In experiments on unstrained Cu3SbSe4 (I-42m), a = 5.65, c = 11.24 Å (polycrystal, 97.8% dense, powder XRD) and the density is 6 g/cm³ (298 K, pycnometric). Calculations on famatinite-type Cu₃SbSe₄ (-0.75% (110) biaxial strain) with DFT-r2SCAN yield a lattice constant a of 5.664 Å, a lattice constant c of 11.21 Å, a density of 5.803 g/cm³, a mean distance to the nearest neighbour of 2.419 Å, a shortest distance from Sb to its first shell of neighbours of 2.600 Å and a longest distance from Sb to its first shell of neighbours of 2.610 Å.

With HSE03, we obtain for monoclinic C₁₄H₂₀CuF₁₂N₂O₂ in P2/c a computed band gap of 3.5 eV.